Simulation summary

According to PET-MAD-S 1.6 (machine-learned potential), In4As3P [P-43m] has a volume of 27.7 Å³ per atom.
According to r2SCAN+D4, InAlSeTe [Pm] has a volume of 30.5 Å³ per atom.
At the GGA-PBE level, Al4P2AsSb [Cm] shows a volume of 23.6 Å³ per atom.
At the LDA level, AlB2-type magnesium diboride [P6/mmm] shows a volume of 9.2 Å³ per atom. In experiments on it, the volume is 9.68 Å³/atom (diffraction).
According to GFN1-xTB (tight binding), Al4PAs3 [Pmm2] has a volume of 21.5 Å³ per atom.
According to GGA-PBEsol, Pt2SnSi [Pmn21] has a volume of 17.0 Å³ per atom.
According to PET-OMAD-S (machine-learned potential), half-Heusler LiCdAs [F-43m] has a volume of 20.2 Å³ per atom.
At the GGA-PBEsol level, AuCuSn2 [P-3m1] shows a volume of 20.3 Å³ per atom.
At the r²SCAN level, ilmenite-type sodium metaniobate [R-3] shows a volume of 12.8 Å³ per atom. As measured, NaNbO3 (R-3) has a volume of 12.83 Å³/atom (diffraction).
According to GGA-PBEsol, LuScNi2Sb2 [R3m] has a volume of 19.0 Å³ per atom.
According to r²SCAN, cubic barium zirconium oxide [Pm-3m] has a volume of 14.9 Å³ per atom. As measured, BaZrO3 (Pm-3m) has a volume of 14.73 Å³/atom (diffraction).
According to PET-OMAD-S (machine-learned potential), CuZnAl4 [I422] has a volume of 15.2 Å³ per atom.